Simulation summary

According to r²SCAN+U+rVV10, Cu2BeO3 [Pmmn] (remark: without LO-TO splitting) has a highest-frequency Γ mode without LO–TO splitting of 936 cm-1.

At the r²SCANh level, BiInO3 [R3c] (remark: without LO-TO splitting) shows a highest-frequency Γ mode without LO–TO splitting of 639 cm-1.

At the HSE06 level, TeO2 [I41md] (remark: without LO-TO splitting) shows a highest-frequency Γ mode without LO–TO splitting of 841 cm-1. When TeO2 (P41212) is measured, the highest zone-centre phonon is 786 cm⁻¹ (at 85 K, by Raman scattering, on a single crystal).

At the PBEsol+U level, inverse trirutile Cr2WO6 [P42/mnm] (remark: without LO-TO splitting) shows a highest-frequency Γ mode without LO–TO splitting of 843 cm-1.

At the HSE06 level, CaTa3ON5 [P1] (remark: without LO-TO splitting) shows a highest-frequency Γ mode without LO–TO splitting of 935 cm-1.

At the r2SCAN level, Ba3BO4F [I4/mcm] (remark: without LO-TO splitting) shows a highest-frequency Γ mode without LO–TO splitting of 799 cm-1.

According to r²SCANh, BaSrZr2SeS5 [P21/m] (remark: without LO-TO splitting) has a highest-frequency Γ mode without LO–TO splitting of 373 cm-1.

According to r²SCAN0, Ba2Hg(BO3)2 [Pnnm] (remark: without LO-TO splitting) has a highest-frequency Γ mode without LO–TO splitting of 1450 cm-1.

According to r²SCANh, MgGa2SiAs4 [I-42m] (remark: without LO-TO splitting) has a highest-frequency Γ mode without LO–TO splitting of 392 cm-1.

At the r²SCANh level, RbHf2TaO7 [Pnma] (remark: without LO-TO splitting) shows a highest-frequency Γ mode without LO–TO splitting of 944 cm-1.

At the HSE06 level, TiO2-OI (remark: without LO-TO splitting) shows a highest-frequency Γ mode without LO–TO splitting of 851 cm-1. Experimentally, TiO2 (rutile, P42/mnm) has a highest zone-centre phonon of 826 cm⁻¹ (Raman).

At the PBEsol+U level, FeAl2O4 [I41/amd] (remark: without LO-TO splitting) shows a highest-frequency Γ mode without LO–TO splitting of 756 cm-1.

According to HSEsol, CaSm2Se4 [I-42d] (remark: without LO-TO splitting) has a highest-frequency Γ mode without LO–TO splitting of 203 cm-1.

According to r²SCAN+U, TiTa2O7 [C2/m] (remark: without LO-TO splitting) has a highest-frequency Γ mode without LO–TO splitting of 1053 cm-1. Experiment gives TiTa2O7 (C2/m) a highest zone-centre phonon of 1019 cm⁻¹ (monoclinic 3x3 shear ReO3 structure, powder, 300 K, Raman scattering).

According to HSE06, LaNb3O6 [P63/mcm] (remark: without LO-TO splitting) has a highest-frequency Γ mode without LO–TO splitting of 724 cm-1.

At the HSE06 level, CsCN3 [P-1] (remark: without LO-TO splitting) shows a highest-frequency Γ mode without LO–TO splitting of 2209 cm-1.

At the PBE0 level, BaSr7Ga4Nb4O24 [P3m1] (remark: without LO-TO splitting) shows a highest-frequency Γ mode without LO–TO splitting of 876 cm-1.

At the r2SCAN level, TiGe2O6 [Pnnm] (remark: without LO-TO splitting) shows a highest-frequency Γ mode without LO–TO splitting of 836 cm-1.

At the HSEsol level, AgAu4I5 [C2221] (remark: without LO-TO splitting) shows a highest-frequency Γ mode without LO–TO splitting of 210 cm-1.

At the HSE06 level, SrCuBSe3 [P63/m] (remark: without LO-TO splitting) shows a highest-frequency Γ mode without LO–TO splitting of 744 cm-1.

According to r²SCANh, orthorhombic MgSiN2 [Pna21] (remark: without LO-TO splitting) has a highest-frequency Γ mode without LO–TO splitting of 981 cm-1. When it is measured, the highest zone-centre phonon is 1026 cm⁻¹ (wurtzite-derived orthorhombic, powder, Raman).

According to r2SCAN, BaLa4Ti4O15 [P-3c1] (remark: without LO-TO splitting) has a highest-frequency Γ mode without LO–TO splitting of 765 cm-1.

At the r²SCANh level, Bi2Ti2O7 [P21] (remark: without LO-TO splitting) shows a highest-frequency Γ mode without LO–TO splitting of 842 cm-1.

According to r²SCAN+rVV10, La2O2(O2) [P-1] (remark: without LO-TO splitting) has a highest-frequency Γ mode without LO–TO splitting of 932 cm-1.

At the r²SCANh level, LiZnAlP2 [I212121] (remark: without LO-TO splitting) shows a highest-frequency Γ mode without LO–TO splitting of 482 cm-1.

At the PBEsol level, KSrIrWO6 [F-43m] (remark: without LO-TO splitting) shows a highest-frequency Γ mode without LO–TO splitting of 862 cm-1.

At the r²SCAN+U level, Sr2RhVO6 [I4/m] (remark: without LO-TO splitting) shows a highest-frequency Γ mode without LO–TO splitting of 777 cm-1.

According to r²SCANh, KNbO2F2 [Pbcm] (remark: without LO-TO splitting) has a highest-frequency Γ mode without LO–TO splitting of 883 cm-1.

According to r2SCAN, LiGaTi2O6 [Cm] (remark: without LO-TO splitting) has a highest-frequency Γ mode without LO–TO splitting of 815 cm-1.

According to r2SCAN, SiO2 [C2] (remark: without LO-TO splitting) has a highest-frequency Γ mode without LO–TO splitting of 1250 cm-1. As measured, SiO2 (P42/mnm) has a highest zone-centre phonon of 966.2 cm⁻¹ (Raman).

At the r2SCAN level, GeSiAs2 [Cm] (remark: without LO-TO splitting) shows a highest-frequency Γ mode without LO–TO splitting of 514 cm-1.

At the r2SCAN level, Y2Ti2O7 [P21] (remark: without LO-TO splitting) shows a highest-frequency Γ mode without LO–TO splitting of 817 cm-1.